perovskite NiLuO$_3$ (Pnma, No. 62) was studied in DFT (r2SCAN), where its volume equals 10.2 Å³/atom. As measured, NiLuO3 (P21/c) has a volume of 10.31 Å³/atom (diffraction).

Within DFT (r2SCAN), Pt$_2$SeBr$_2$ (C2/c, No. 15) is found to have a magnetic moment of 0.00 μB/atom.

La4Mn2P2O5 (R-3m) was studied in DFT (PBE), where its volume equals 17.6 Å³/atom.

Within DFT (PBE), CsNaSe (P63/mmc) is found to have a computed minimum direct band gap of 1.86 eV.

NaBC5 (Pm) was studied in DFT (r2SCAN), where its mass per unit volume equals 2.00 g/cc, its formation energy ΔE$_{cp}$ relative to the most competing phases equals 26 meV atom⁻¹ and its cohesive energy equals 6.57 eV atom⁻¹.

Ba2AuBi (Fm-3m) was studied in DFT (PBE), where its magnetic moment equals 0.00 μB/atom.

Within DFT (r2SCAN), WNi2Ir (I4/mmm) is found to have a mass per unit volume of 16.14 g/cc, a cohesive energy of 6.18 eV atom⁻¹ and a DOS(E$_F$) of 0.81 per eV per atom.

ReO$_3$ (Pmmm, No. 47) was studied in DFT (r2SCAN), where its volume equals 13.8 Å³/atom. Measurements on ReO3 (Pm-3m) find a volume of 13.02 Å³/atom (diffraction).

Within DFT (r2SCAN), WHf$_2$C$_3$ (P$\bar{3}$m1, No. 164) is found to have a volume of 11.7 Å³/atom.

θ-Al$_2$O$_3$ was studied in DFT (r2SCAN), where its formation energy per atom equals -3.29 eV atom⁻¹. As measured, Al2O3 (corundum, R-3c) has a formation enthalpy of -1675.7 kJ/mol (single crystal, 298.15 K, combustion calorimetry).

Within DFT (r2SCAN), clinopyroxene ZnSiO$_3$ (C2/c, No. 15) is found to have a mass per unit volume of 4.24 g/cc, a formation energy ΔE$_{cp}$ relative to the most competing phases of 28 meV atom⁻¹ and a cohesive energy of 5.40 eV atom⁻¹. Measurements on ZnSiO3 (amorphous) find a density of 3.86 g/cm³ (glass).

MnTl$_2$Cl$_6$ (I$\bar{4}$, No. 82) was studied in r2SCAN+U, where its largest site-resolved magnetic moment equals 4.43 μB, its spontaneous magnetization equals 0.00 T and its FM stabilisation energy against the most favourable competing order equals -28 meV per magnetic atom.